SevenNet-l3i5 (machine-learned potential) gives IrBi2 (C2/m) a bulk modulus of 41 GPa.

SevenNet-0 (machine-learned potential) gives MoRh6Sn (P4/mmm) a bulk modulus of 238 GPa.

DFT (r2SCAN) predicts that Fe9Co2Mn (P4/mmm) has a bulk modulus of 177 GPa.

DFT (PBEsol) gives CaIr2In7 (I4/mmm) a bulk modulus of 77 GPa.

MACE-MPA-0 (machine-learned potential) gives WIr2Co (Cmcm) a bulk modulus of 366 GPa.

MACE-MPA-0 (machine-learned potential) gives CaPbTeO6 (P312) a bulk modulus of 86 GPa.

DFT (PBEsol) gives Sr2AsBr (R-3m) (in the unit cell of Sr2AsCl) a bulk modulus of 39 GPa.

PET-OMat-S (machine-learned potential) gives CoPtZnO4 (Imma) a bulk modulus of 134 GPa.

MACE-MPA-0 (machine-learned potential) predicts that Co4PtPd4 (I4/mmm) has a bulk modulus of 188 GPa.

PET-OMat-S (machine-learned potential) gives Rh4AuMg3 (P4/mmm) a bulk modulus of 131 GPa.

EAM (force field) predicts that Co5NiCu (I4mm) has a bulk modulus of 168 GPa.

PET-OMAD-S+D3(BJ) (machine-learned potential) gives MgCd3SeTe3 (Cm) a bulk modulus of 45 GPa.

PET-MAD-S 1.6 (machine-learned potential) predicts that Li2ZnSiS4 (I-4) has a bulk modulus of 47 GPa.

PET-OMAD-S (machine-learned potential) predicts that B1 beryllium oxide has a bulk modulus of 204 GPa. In the lab, BeO (bromellite, wurtzite, P63mc) shows a bulk modulus of 212 GPa (assuming K' = 4).

DFT (PBEsol) predicts that TaAu3 (I4/mmm) has a bulk modulus of 210 GPa.

DFT (PBEsol) gives HfPdCo (I4mm) a bulk modulus of 171 GPa.

PET-OMat-S (machine-learned potential) predicts that SrAg2 (P6/mmm) has a bulk modulus of 36 GPa.

rVV10 gives C8H6CrSe4 (P-1) a bulk modulus of 9 GPa.

SevenNet-0 (machine-learned potential) predicts that NpP (neptunium monophosphide) (P-6m2) has a bulk modulus of 80 GPa.

PET-OMat-S (machine-learned potential) gives Fe2Pt7 (Fmmm) a bulk modulus of 194 GPa.

optB88-vdW predicts that Po (R-3m) (remark: doubtful) has a bulk modulus of 46 GPa.

DFT (PBEsol) gives TiAg3 (I4/mmm) a bulk modulus of 129 GPa.

MACE-MPA-0 (machine-learned potential) gives HfTi2B4 (Immm) a bulk modulus of 227 GPa.

hybrid DFT (HSE06) gives Ti3Ir (Fm-3m) (remark: not the ground state) a bulk modulus of 181 GPa.

PET-OMat-S (machine-learned potential) gives MgCdIn4Se8 (R3m) a bulk modulus of 49 GPa.

SevenNet-0 (machine-learned potential) gives Tl2LiTiCl6 (P-3m1) a bulk modulus of 11 GPa.

DFT (PBEsol) predicts that Mn23B6 (Fm-3m) (under 1.5 GPa) (remark: doubtful) has a bulk modulus of 278 GPa.

PET-OMat-S (machine-learned potential) gives FeCo8 (I4/mmm) a bulk modulus of 175 GPa.

PET-OMat-S (machine-learned potential) gives Er3Co2Zn (P4/mmm) a bulk modulus of 74 GPa.

DFT (r2SCAN) gives Hf6NO (R-3) a bulk modulus of 159 GPa.

MACE-MPA-0 (machine-learned potential) predicts that BaMgLa2O5 (Immm) has a bulk modulus of 111 GPa.

PET-MAD-S 1.6 (machine-learned potential) gives PbTe (P63/mmc) a bulk modulus of 39 GPa. In the lab, PbTe (Fm-3m) shows a bulk modulus of 39.8 GPa.